First-principles data

compound, symmetry, functional, V/N [Å³ per atom], measured
GaAsO4, C2221, DFT (LDA), 13.6, "GaAsO4 (P3121): volume = 13.61 Å³/atom (173 K, diffraction)"
Li3TaO4, I-43m, SevenNet-0 (machine-learned potential), 9.7, Li3TaO4 (C2/c): volume = 9.39 Å³/atom (diffraction)